Calculated properties

Co2Ni3Pt5Cu6 [P1], P1 order with 62% unlike pairs | PBEsol | volume 12.3 Å³ per atom
Ru3Ir [P3m1], -2.4% biaxial strain in the (0001) plane | r2SCAN | volume 13.2 Å³ per atom
W3Co2Al3 [P-62m], +1.2% biaxial strain in the (11-20) plane | PBEsol | volume 14.3 Å³ per atom
MnFe3Se4 [P-42m] | SevenNet-0 (machine-learned potential) | volume 19.0 Å³ per atom
Hg2SnSiAs4 [I-42m, no. 121] | r2SCAN | volume 26.3 Å³ per atom
AlInGa2PSb3 [P1, no. 1], P1 ordering, 83% unlike pairs | PET-MAD-S 1.6 (machine-learned potential) | volume 28.1 Å³ per atom
yttrium iron copper oxide YFe4Cu3O12 [Im-3, no. 204], ↑↑ spin arrangement | AM05 (remark: doubtful) | volume 9.1 Å³ per atom [lab value: YFe4Cu3O12 (Im-3): volume = 9.76 Å³/atom (300 K, diffraction)]
lead zinc sulfide Pb3Zn2S5 [I-4m2, no. 119] | r2SCAN | volume 27.9 Å³ per atom
Nb2WGe2 [P4/mbm] | r2SCAN+SOC | volume 16.2 Å³ per atom
carbon diselenide (CSe2) [P4_2/mnm, no. 136], P41212 starting geometry | r2SCAN+rVV10 | volume 29.9 Å³ per atom
BaTiO3 [Amm2] | r2SCAN | volume 13.0 Å³ per atom [lab value: volume = 12.85 Å³/atom (diffraction)]
MnCo2Ir2ZnGa2 [P4mm, no. 99] | PBEsol | volume 12.4 Å³ per atom